First-principles data

Task: estimate the HSE result for ZnIn2Se4 in Fd-3m.
Answer: calculated band gap 1.19 eV
As measured, ZnIn2Se4 (I-4) has a band gap of 1.82 eV.